r2SCAN meta-GGA predicts that ordered Ba2.5Sr0.5Ti2O7 (Amm2) has a volume of 14.1 Å³ per atom.

GGA-PBEsol gives La3YLu2O9 (P3m1) a volume of 14.4 Å³ per atom.

PET-OMAD-S (machine-learned potential) gives WRu (P4/nmm) a volume of 14.6 Å³ per atom.

DFT-LDA predicts that pyrite-type SiO2 (Pa-3) has a volume of 7.3 Å³ per atom. Measurements on SiO2 (P3221) find a volume of 12.56 Å³/atom (diffraction).